Simulation summary

compound  space group  case  functional  remark  result  experimental value
8H-ZnS  -  (10$\bar{1}$0)-plane biaxial strain: -1.2%  r2SCAN+D3(BJ)  -  strain energy 2.518 meV/atom; mean in-plane stress (negative in compression) -1.749 GPa  -
rock-salt NbC  Fm-3m  -  optB88-vdW  without LO-TO splitting  highest Γ-point phonon frequency 508 cm^-1  zone-centre TO phonon 17 THz (zone-centre optical mode, TO and LO not distinguished)
Ru$_2$Rh$_2$Co  Immm  -  r2SCAN  -  volume per atom 13 Å3/atom  -
RbClF6  R-3m  -  optB88-vdW  -  theoretical bandgap energy 2.9 eV  -
WC-type ZrTe  -  (10$\bar{1}$0)-plane biaxial strain: +0.8%  r2SCAN  -  volume per atom 24 Å3/atom  unstrained ZrTe (P-6m2): volume 23.63 Å³/atom (diffraction)
Ti$_2$ZrS$_5$Se  P3m1  -  LDA  -  volume per atom 19 Å3/atom  -
Ta$_2$WNbC$_4$  Cmmm  -  optB88-vdW  -  volume per atom 11 Å3/atom  -
Sr$_2$CaO$_3$  P$\bar{3}$m1  (0001)-plane biaxial strain: -1%  r2SCAN  -  strain energy 2.268 meV/atom; mean in-plane stress (negative in compression) -2.068 GPa  -
β-Cu$_2$HgI$_4$  I$\bar{4}$2m  -  HSE06  -  theoretical E$_g$ (direct) 1.950 eV  Cu2HgI4 (I-42m): band gap 1.96 eV (film, optical measurement)
GaVO$_4$  I$\bar{4}$  -  r2SCAN  doubtful: two programs disagree under PBEsol  volume per atom 20 Å3/atom  -
Sr$_2$CaIn$_2$As$_4$  C2/m  -  HSE06  -  formation energy from the elements -0.9 eV per atom  -
CaMgSF$_2$  P4mm  -  PET-MAD-S 1.6 (machine-learned potential)  -  single-crystal elastic constant C44 24.26 GPa; Poisson's ratio (Voigt–Reuss–Hill average) 0.315; longitudinal sound speed in the polycrystalline material 6.374 km s⁻¹; polycrystalline transverse sound velocity 3.316 km s⁻¹; θ$_D$ from elastic constants 437.2 K  -